Simulation summary

[r2SCAN+rVV10] Bi2Pt2AuTe4 (P-3m1): shear elastic modulus = 21 GPa, elastic modulus = 57 GPa
[r2SCAN] Pt2CuSi (011) surface (Pnma): surface energy σ = 1.26 J/m²
[r2SCAN] Ba3Ga2WO9 (P-3m1): volume = 12.9 Å³ per atom
[r2SCAN, harmonic] SrNb2O6 (P21/c): lowest Γ-point optical phonon frequency (r2SCAN, negative if imaginary) = 81 1/cm, max. phonon frequency at q = 0 (r2SCAN, without NAC) = 889 1/cm, ω_min at cell-doubling q-points (r2SCAN, negative if imaginary) = 50 1/cm, r²SCAN minimum phonon frequency (negative if imaginary, otherwise set to 0) = 0 1/cm, highest phonon frequency calculated with r2SCAN = 889 1/cm, mean vibrational frequency from the r²SCAN functional = 358 1/cm
[HSE06] Cu2SiSe3 (Cc): theoretical Eg^dir = 1.45 eV
[r2SCAN] PtAg2F (R3m): volume = 14.6 Å³ per atom
[PET-MAD, on structures that it relaxed and DFT didn't] Ni6Ge3Sb (010) surface (Pmc21) (remark: on (010), nearest to Ni): dissociation barrier of adsorbed H2 (MLIP, on MLIP-relaxed structures) = 0.18 eV, ETS for H2 dissociation (relaxed and evaluated with an ML potential) = 0.00 eV, H2 dissociation final-state energy EFS (adjacent fragments, ML potential energies and geometries) = -0.87 eV
[r2SCAN+U] CoMnSiO4 (Pnma): formation energy from the elements = -2.32 eV per atom
[r2SCAN+rVV10] BaHgS2 (Pa-3), (100) surface: surface energy σ = 0.45 J/m²
[PBEsol] CoZn (Pmma): volumetric mass density = 8.91 g/cm3, decomposition energy ΔEd (compound minus competing phases) = 80 meV atom⁻¹, density of states at the Fermi energy = 1.28 per eV per atom
[r2SCAN] Mn2Co5Ir13 (Cm): volumetric mass density = 17.91 g/cm3, decomposition energy ΔEd (compound minus competing phases) = 61 meV atom⁻¹, energy of cohesion = 6.19 eV per atom, density of states at the Fermi energy = 0.91 per eV per atom
[HSE06] Y14H3O14F11 (R3): theoretical Eg^dir = 5.84 eV
[HSE06+D3] SnP2S7 (C2): theoretical Eg^dir = 2.51 eV, theoretical Eg^SOC = 2.52 eV, volumetric mass density = 2.66 g/cm3, decomposition energy ΔEd (compound minus competing phases) = 45 meV atom⁻¹
[r2SCAN] Mg2SiO4 (magnesium orthosilicate) (Cmc21): STH level depth = 2.49 eV, self-trapping energy of the hole polaron = 0.96 eV
[HSE06] AgAuSc2O4 (P2/m): theoretical E_gap = 3.16 eV
[r2SCAN] Sc4Ru2ZnGa (101) surface (P4/mmm): work function φ = 3.47 eV
[derived from HSE06, and from the study of doping limits (r2SCAN, against HSE06's band edges)] Li2MgGeSe4 (I-42m): doping-limit window width = 0.84 eV
[r2SCAN] Rb2SnO2 (P212121): bulk modulus B0 = 20 GPa
[r2SCAN] YHf2Au7 (110) surface (P4/nmm): surface energy σ = 1.11 J/m²
[DD-r2SCANH with spin-orbit coupling] CdI2-type germanium diiodide (P-3m1): theoretical E_gap = 2.69 eV; vs experimental value: band gap 2.59 eV (optical measurement)
[r2SCAN] IrSiAsP (P21): net magnetic moment μ = 0.00 μB per atom
[r2SCAN] Cu2BeSiTe4 (I-42m): formation energy from the elements = -0.18 eV per atom
[r2SCAN+rVV10] CsNaLa2Th5Sb8 (P3m1): formation energy from the elements = -1.09 eV per atom
[r2SCAN] AgMn4Se8 (F-43m): largest atomic magnetic moment = 3.55 μB, magnetization = 0.52 T, absolute DOS spin polarization at EF = 100 %, energetic preference for ferromagnetism over the lowest-lying alternative ordering = 38 meV per magnetic atom